Computed values

formula, symmetry, system, measured, method, remark, result
antifluorite Na2Se, -, -, volume 26.31 Å³/atom (diffraction), PET-OMat-S (machine-learned potential), -, volume 26.8 Å³ per atom
white tin (Sn), -, under 2 GPa, -, PW91, -, "resistivity times mean free path, ρλ (in the basal plane) 7.895 10⁻¹⁶ Ω m²; resistivity times mean free path, ρλ (along c) 9.465 10⁻¹⁶ Ω m²"
hcp Hf, -, shear strain of +2.25% between the [1-100] and [11-20] directions, "unstrained Hf (hcp, P63/mmc): band gap 0 eV (a metal, no gap)", r²SCAN, -, calculated band gap 0.00 eV
Sn2GeSi, P-4m2, "+3% uniaxial strain along [001], other dimensions held", -, r²SCAN, -, mean distance to the nearest neighbour 2.646 Å; shortest distance from Ge to its first shell of neighbours 2.670 Å; longest distance from Ge to its first shell of neighbours 2.670 Å
fcc Ir, Fm-3m, under 12 GPa, -, WC, -, density of states within about 0.2 eV of the Fermi level 0.868 states/eV per atom; mean Fermi velocity 8.221 10⁵ m/s
zinc-blende GaAs, F-43m, uniaxially strained by +2.4% along [110], -, rSCAN, -, "energy relative to the unstrained cell 4.795 meV/atom; uniaxial stress, positive in tension 2.760 GPa"
ScAuGe, P63mc, under 5 GPa, ScAuGe (P63mc) at ambient pressure: volume 18.34 Å³/atom (diffraction), WC, -, volume 17.5 Å³ per atom
rock-salt SrTe, Fm-3m, under 1 GPa, SrTe (Fm-3m) at ambient pressure: smallest direct gap 3.6 eV (optical spectroscopy), HSE06@PBE, -, calculated smallest direct gap 3.179 eV
VNbN2, P-6m2, -, -, GGA-PBEsol, -, volume 9.6 Å³ per atom
BaCO3, R3m, "uniaxial [0001] strain of +4.5%, laterally clamped", -, MACE-MPA-0 (machine-learned potential), -, "energy relative to the unstrained cell 4.901 meV/atom; uniaxial stress, positive in tension 2.209 GPa"
rock-salt ScAs, Fm-3m, (001) in-plane biaxial strain of +1%, "unstrained ScAs (Fm-3m): resistivity 219 μΩ cm (powder, 300 K, four-lead)", GGA-PBEsol, -, resistivity at 300 K 15.2 μΩ cm
NiAgRu2, P4/mmm, -, -, r²SCAN, -, elastic Debye temperature 372.9 K
Pd, Fm-3m, -, -, LDA, doubtful, density of states within about 0.4 eV of the Fermi level 1.617 states/eV per atom
CdZnO2, P3m1, -, -, GGA-PBE, -, volume 14.5 Å³ per atom
rock-salt LaP, -, under 2 GPa, LaP (Fm-3m) at ambient pressure: volume 27.18 Å³/atom (diffraction), BLYP, -, volume 28.5 Å³ per atom
Li4ICl3, Pm-3m, -, -, r²SCAN, -, volume 19.7 Å³ per atom
zinc-blende AlAs, F-43m, +1.5% uniaxial strain along [110], -, SevenNet-l3i5 (machine-learned potential), -, "energy relative to the unstrained cell 1.377 meV/atom; uniaxial stress, positive in tension 1.251 GPa"
LiCu2P2, I4/mmm, -, -, GGA-PBE, -, formation energy -0.33 eV per atom
HfW3Al2C2, P3m1, -, -, PET-OMat-S (machine-learned potential), -, elastic constant C44 122.2 GPa; Poisson's ratio (Hill average) 0.275; longitudinal speed of sound in a polycrystal 5.201 km/s; transverse speed of sound in a polycrystal 2.897 km/s; elastic Debye temperature 397.2 K
CrB-type NiB, -, (100) in-plane biaxial strain of -2.4%, unstrained NiB (Cmcm): resistivity 50 μΩ cm (298 K), GGA-PBEsol, -, resistivity at 300 K 9.2 μΩ cm
calcite-type MgCO3, -, (0001) in-plane biaxial strain of -1%, -, GGA-PBEsol, -, strain normal to the (0001) plane 0.834 %
B2NP, I-42d, -, -, GGA-PBEsol, without LO-TO splitting, highest zone-center phonon frequency 924 cm⁻¹
InAl2P2As, I-4m2, -, -, GGA-PBEsol, -, calculated smallest direct gap 1.675 eV
2H-AgGaO2, P63/mmc, -, "AgGaO2 (Pna21): volume 13.59 Å³/atom (293 K, diffraction)", LDA, -, volume 11.7 Å³ per atom
BeZnSeTe, P3m1, (0001) in-plane biaxial strain of -0.5%, -, mBJ, -, calculated band gap 2.58 eV
ScPtSb, F-43m, cell parameters taken from ScNiSb, -, HSE, -, calculated band gap 1.28 eV
Sc2GaN3, I4/mmm, -1.5% uniaxial strain along [001], -, MACE-MPA-0 (machine-learned potential), -, "energy relative to the unstrained cell 1.893 meV/atom; uniaxial stress, positive in tension -3.722 GPa"
Ta2TiB6, R-3m, -, -, PET-OMAD-S (machine-learned potential), -, shear modulus (Hill average) 214.5 GPa; Young's modulus (Hill average) 501.4 GPa; highest zone-centre vibration of the computed cell 843.0 cm⁻¹; energy of mixing from TiB2 and TaB2 in the P6/mmm structure -29.08 meV/atom; Poisson's ratio (Hill average) 0.169; longitudinal speed of sound in a polycrystal 7.356 km/s
PdAuGaSb, P3m1, -, -, r²SCAN, -, formation energy -0.29 eV per atom
CdAs2, I4122, -0.8% biaxial strain in the (001) plane, -, PBE+D3, -, volume 25.2 Å³ per atom
NiCuAl2, P4/mmm, -, -, GGA-PBEsol, -, volume 12.3 Å³ per atom
Pb2CdSTe2, P-3m1, -, -, HSE, -, calculated band gap 0.72 eV